Sb4O5Cl2 (P21/c): calculated and measured properties

Volume. Calculations give 19.89 Å³/atom with rev-vdW-DF2 and 19.35 Å³/atom with r²SCAN+rVV10. Experiment gives 19.51 Å³/atom (293 K, diffraction).